Computed values

Task: estimate the GAM result for Ru5TaSi4 in No. 123 ((110) biaxial strain, ε = +1.5%).
Answer: mean atomic volume 13.0 Å³/atom

Q: What does PBEsol+U give for BaSrCu2S2F2 in P4mm?
A: The mean atomic volume is 17.6 Å³/atom.

Task: estimate the BEEF-vdW result for Ge2SSeTe2 in No. 156.
Answer: density of electronic states g(E) within roughly 0.2 eV on either side of the Fermi level 0.763 states/eV per atom

Q: What does HISS give for Sn2Al2Se3S in No. 42 (under uniaxial strain of -3% in the [010] direction)?
A: The density of electronic states g(E) within roughly 0.2 eV on either side of the Fermi level is 0.204 states/eV per atom, the E_strained − E_unstrained is 2.170 meV/atom and the uniaxial stress σ (positive in tension) is -1.116 GPa.

Q: What does DFT-LDA give for Zn2Sc in No. 191 (-3% biaxial (0001) strain at constant perpendicular cell length)?
A: The wavenumber of the lowest-lying optical phonon at the Brillouin zone centre (negative if imaginary) is 128.4 cm-1.

Task: estimate the PBEsol+D3 result for Zn4Mg2S3Te3 in No. 156.
Answer: reciprocal of the direction-averaged inverse hole effective mass 0.333 m_0

Q: What does GGA-PBEsol give for cubic TaKO3 (+2.4% [001]/[110] shear strain) (remark: doubtful: two programs disagree under PBEsol)?
A: The wavenumber of the lowest-lying optical phonon at the Brillouin zone centre (negative if imaginary) is 42.12 cm-1.

Q: What does DFT-LDA give for Fe2Na2OTe2 in No. 139?
A: The density of electronic states g(E) within roughly 0.2 eV on either side of the Fermi level is 0.854 states/eV per atom, the degree of spin polarisation around EF is -34.75 % and the largest local spin magnetic moment μ_spin is 3.258 μB.

Task: estimate the r²SCAN result for MoP2 in No. 12 (under an applied pressure of 6 GPa) (remark: without LO-TO splitting).
Answer: highest phonon wavenumber at q = 0 (without LO–TO splitting) 495 cm-1

Task: estimate the vdW-DF2 result for KHBr2 in R-3m (remark: doubtful: it relaxed to a cell whose proportions differ from the given one's by over 8%).
Answer: C44 -1.32 GPa

Task: estimate the DFT-LDA result for orthorhombic SnS in No. 62 ((001) biaxial strain, ε = +3%).
Answer: E_strained − E_unstrained 7.127 meV/atom and mean biaxial stress (tension positive) 1.587 GPa

Task: estimate the r²SCAN result for Hf3TiRh2 in P4mm (-1.5% biaxial strain in the (001) plane).
Answer: wavenumber of the lowest-lying optical phonon at the Brillouin zone centre (negative if imaginary) 66.05 cm-1

Task: estimate the MACE-MPA-0 (machine-learned potential) result for TaNb5N6 in P-6m2.
Answer: C44 173.6 GPa, Poisson's ratio (Voigt–Reuss–Hill average) 0.277, longitudinal wave velocity of the polycrystalline aggregate 7.979 km s⁻¹, vt (polycrystal) 4.431 km s⁻¹ and θD from the mean sound velocity 663.5 K

Q: What does HSE give for Nb2PbO6 in No. 12 ((001) biaxial strain, ε = -3%)?
A: The calculated band gap is 4.02 eV.

Task: estimate the optB88-vdW result for CaSc2Cu3 in P4/mmm.
Answer: calculated band gap 0.00 eV

Task: estimate the GGA-PBEsol result for Al2SrBa2As4 in No. 12.
Answer: bulk modulus B 42 GPa

Q: What does r²SCAN give for Cs2NaGaI4 in P2/m?
A: The ΔHf is -1.42 eV/atom.

Task: estimate the DFT-LDA result for BiSCl in No. 156.
Answer: mean atomic volume 26.0 Å³/atom
As measured, BiSCl (Pnma) has a volume of 25.79 Å³/atom (diffraction).

Q: What does rSCAN give for W3Si4 in No. 139 (+3.38% [110]/[001] shear strain)?
A: The density of electronic states g(E) within roughly 0.2 eV on either side of the Fermi level is 0.179 states/eV per atom.

Q: What does r2SCAN-L give for Y2GeMoO8 in No. 82?
A: The calculated min. direct gap is 2.566 eV.

Task: estimate the PET-OMat-S (machine-learned potential) result for AlInMn in No. 47.
Answer: mean atomic volume 18.5 Å³/atom

Q: What does HSE give for monoclinic Mo2HfO8 in No. 15 ((001) biaxial strain, ε = -1%)?
A: The calculated band gap is 4.36 eV.

Task: estimate the MACE-MPA-0 (machine-learned potential) result for Sn2Pd2Ba in No. 12 (under uniaxial strain of +0.8% in the [100] direction).
Answer: wavenumber of the lowest-lying optical phonon at the Brillouin zone centre (negative if imaginary) 57.31 cm-1

Task: estimate the DFT-LDA result for CsKLi2Se2 in P4mm.
Answer: calculated band gap 2.28 eV